Computed values

tetragonal Sr4PdAu7Sn2Ge6 (I-42m) by HSE06 -> calculated band gap 0.00 eV
cubic ordered NaBr0.25Cl0.75 (Pm-3m) by r²SCAN (remark: doubtful: the differences between the cells may be largely numerical noise or rounding) -> energy of mixing from NaCl and NaBr in the Fm-3m structure 8.317 meV/atom
tetragonal VPd2Zn(110) surface (P4/mmm), 7.7 Å thick by r²SCAN -> mean distance to the nearest neighbour 2.646 Å, distance between the film's outermost nuclei 6.170 Å, shortest distance between two atoms 2.620 Å
rhombohedral ordered Sr0.5Ca0.5F (R-3m) by PBEsol -> bulk modulus 45 GPa
hexagonal Sr2Au3Al6(10-10) surface (P-62m), 20.6 Å thick by r2SCAN+SOC -> density of states within about 0.2 eV of the Fermi level 0.440 states/eV per atom
orthorhombic Hf2ZrN (Pnna), neutral missing N atom, 32 atoms/cell by r²SCAN -> mean outward shift of the defect site's first shell of neighbours 0.038 Å, largest shift of a host atom 0.049 Å
rhombohedral Mg2Sc3MnS8 (R-3m), Na substitutional on Mg, sublattice concentration 1/4 by r2SCAN+rVV10 -> density of states within about 0.4 eV of the Fermi level 0.099 states/eV per atom, spin polarisation near the Fermi level 94.11 %, net spin moment of the cell 7 μB, largest spin moment on one atom 3.904 μB
tetragonal Fe3Co2Pd(110) surface (P4/mmm), 5.8 Å thick by PBEsol -> work function 4.90 eV
monoclinic BiNbO4(010) surface (C2/c), 16.8 Å thick by HISS+SOC -> calculated smallest direct gap 3.977 eV; vs observed: BiNbO4 (P-1): optical gap = 3.36 eV (at an unstated temperature, by diffuse reflectance, on a polycrystal)
TaNbNi4Cu2 (Pmm2) by r²SCAN -> density 10.66 g/cm³, mean distance to the nearest neighbour 2.498 Å, mean distance from Nb to its 12 nearest neighbours 2.607 Å, mean distance from Ta to its 12 nearest neighbours 2.605 Å
rhombohedral ordered AlP0.6As0.2Sb0.2(11-20) surface (R3m), 6.0 Å thick by HSE06 -> electron affinity 4.90 eV
monoclinic AgCuGa2Se2Te2 (C2) by HSE06 -> calculated widest gap near the Fermi level 1.256 eV, calculated gap between filled and empty levels 1.256 eV
tetragonal HfFeNiSi2(100) surface (I-4m2), 7.4 Å thick by HISS -> net magnetic moment 0.55 μB/atom
Hf2Cr3Si (P63/mmc), Zr substituting for Hf, 1 in 12 by r²SCAN -> substitution energy 0.12 eV
tetragonal Fe4Pt4Ni (I4/mmm) by LDA -> density of states within about 0.2 eV of the Fermi level 1.087 states/eV per atom, spin polarisation near the Fermi level -48.65 %, largest spin moment on one atom 2.806 μB
Cd2SSe (Pmm2), neutral Cd vacancy (site 6 of 6), 32-atom cell by HSE06 -> calculated widest gap near the Fermi level 1.632 eV, calculated gap between filled and empty levels 0.000 eV
monoclinic ordered MoS0.5TeSe0.5 (Pm) by r2SCAN-L (remark: doubtful: it includes the strain energy of another functional's geometry) -> energy of mixing from Mo2STe3 and Mo2SSe3 in the Pm structure -33.53 meV/atom
monoclinic NbW3S7Se (Cm) by HSE12 -> density of states within about 0.4 eV of the Fermi level 0.184 states/eV per atom
rhombohedral Ca2RhPt3 (R-3m), Ir substitutional on Pt, sublattice concentration 1/12 by HSE06 -> substitution energy 0.75 eV
MgInAlO4 (Cm), neutral O interstitial, 28-atom cell by M05-2X -> calculated widest gap near the Fermi level 7.763 eV, calculated gap between filled and empty levels 7.763 eV
Sc9Bi3C2N (P-3m1) by HSE06 -> density of states within about 0.4 eV of the Fermi level 0.585 states/eV per atom, energy of mixing from Sc3BiN and Sc3BiC in the Pm-3m structure -1.435 meV/atom
orthorhombic Hf5C4N(010) surface (Immm), 6.9 Å thick by HSE06 -> calculated band gap 0.00 eV
tetragonal Ti3Mo2Al(101) surface (P4/mmm), 12.1 Å thick by PET-OMat-S (machine-learned potential) -> surface energy 2.19 J/m2
orthorhombic Ga3Al3P2As4 (Pmm2), Si substitutional on As (next to 1 Al and 3 Ga), Si doping level: 25% by r²SCAN -> lattice constant a 3.896 Å, lattice constant b 11.93 Å, lattice constant c 5.668 Å, mean distance from the doped site to its 4 nearest neighbours 2.449 Å, change in volume per atom -0.133 %